DFT results

1. wurtzite lithium bromide (P6_3mc): DFT-HSE06 calculated least direct gap 6.16 eV [experimental value: LiBr (Fm-3m): band gap 7.6 eV]
2. ScSi3Ti4 (Cmcm): DFT-PBE density 4.11 g/cm³, energy above competing phases 5 meV/atom, cohesive energy 5.63 eV/atom, states at Fermi level 0.60 per eV per atom
3. FeMnTe2 (Pccm): r²SCAN+rVV10 density 5.60 g/cm³, cohesive energy 3.64 eV/atom
4. Mg2FeWO6 (R32): r²SCAN+U volume 10.8 Å³/atom
5. L21 Ni2ScSn: DFT-r2SCAN volume 15.0 Å³/atom [experimental value: volume 15.10 Å³/atom (diffraction)]
6. Cl4IKTi2 (C2/m): r²SCAN+U formation energy -1.75 eV/atom
7. lanthanum tantalate (LaTaO4) (P2_1/m): DFT-HSE06 calculated band gap 3.89 eV
8. HfAs (Fm-3m): DFT-r2SCAN bulk modulus 134 GPa